Simulation summary

GeSn3Zn2O6 in P4mm, no. 99 | r2SCAN meta-GGA | calculated band gap 1.47 eV
Al4Sb3P in P-43m, no. 215, uniaxially strained by +2% along [111] | DFT (PBEsol) | calculated band gap 0.69 eV
Nb3VN4 in P-6m2, no. 187 | DFT (PBE) | calculated band gap 0.00 eV
Al2RuFeO6 in R3, no. 146, (0001) in-plane biaxial strain of +2.25%, no out-of-plane cell relaxation | DFT (PBEsol) (remark: doubtful) | calculated band gap 0.00 eV
AuAgSn8 in C222, no. 21, (001)-plane biaxial strain: -0.75% | DFT (PBE) | calculated band gap 0.00 eV
OsPBi in Pmn21, no. 31 | r2SCAN+D3(BJ)+SOC | calculated band gap 0.00 eV
AgBS2 in R3m, no. 160 | SCAN | calculated band gap 0.81 eV
Lu2VCrO6 in P4/mmm, on the lattice of Pr2VCrO6 | DFT (PBE) | calculated band gap 0.00 eV
Pb3GeO4 in Cm, on the lattice of Sn3GeO4 | r2SCAN+rVV10 | calculated band gap 1.71 eV
zinc telluride, (001)-plane biaxial strain: -0.75% | GW (G₀W₀@PBE) | calculated band gap 1.97 eV [measured: unstrained ZnTe (cubic, F-43m): band gap 2.28 eV (300 K, direct)]
SnGe3S4 in Pm, on the lattice of SnGe3Se4 | rev-vdW-DF2 | calculated band gap 1.29 eV [measured: Ge0.75Sn0.25S (Pnma): band gap 1.4 eV (nanostructure, diffuse reflectance)]
Cs2RbInF6 in Fm-3m, no. 225, uniaxially strained by -3% along [111] | DFT (PBEsol) | calculated band gap 5.47 eV
Zn2SSe in P-4m2, no. 115, uniaxially strained by +1.2% along [001] | LDA (VWN) | calculated band gap 1.19 eV
BVO in P4/nbm, no. 125 | r2SCAN meta-GGA | calculated band gap 1.64 eV
germanium monosulfide, free-standing 2D crystal | DFT (PBEsol) | calculated band gap 1.29 eV
Cd2SSe in P3m1, no. 156, (11-20)-plane biaxial strain: -1.5% | HSE06 hybrid DFT | calculated band gap 1.46 eV
InTe in R3m | PBEsol+D3(BJ) (remark: doubtful: the gap is so narrow that the bands may be crossed or inverted) | calculated band gap 0.13 eV [measured: InTe (I4/mcm): band gap 0.22 eV (polycrystal, optical absorption)]
Cu2ScGaO4 in P-3m1, no. 164 | PBE0 | calculated band gap 3.09 eV
In3GaTe2Se2 in P3m1, no. 156 | HSE03 | calculated band gap 0.67 eV
La5YO9 in Cm, no. 8 | WC | calculated band gap 3.77 eV
γ-MoC in P-6m2, on the lattice of MoN | AM05 | calculated band gap 0.00 eV [measured: unstrained MoC (phase not stated): band gap 0 eV (a metal, no gap)]
SnSeTe, free-standing 2D crystal | WC | calculated band gap 0.00 eV
silver tetrafluoroaurate in I4/mcm, no. 140, (001)-plane biaxial strain: +1% | PBE0@PBE | calculated band gap 3.84 eV
zinc-blende ZnS in F-43m, -2.4% uniaxial strain along [110] | GW (G₀W₀@PBE) | calculated band gap 3.05 eV [measured: unstrained ZnS (zincblende, F-43m): band gap 3.68 eV (300 K)]